compound & symmetry & theory & energy of Mn²⁺'s emission [eV] \\
\hline
CaZnGa$_4$O$_8$ & F$\bar{4}$3m & a hybrid's calculation of manganese's light (HSE06 ΔSCF on r2SCAN+U's structure, scaled to measurement) & 2.45 \\
BaCaCdGa$_2$GeO$_8$ & Pc & a hybrid's calculation of manganese's light (HSE06 ΔSCF on r2SCAN+U's structure, scaled to measurement) & 2.25 \\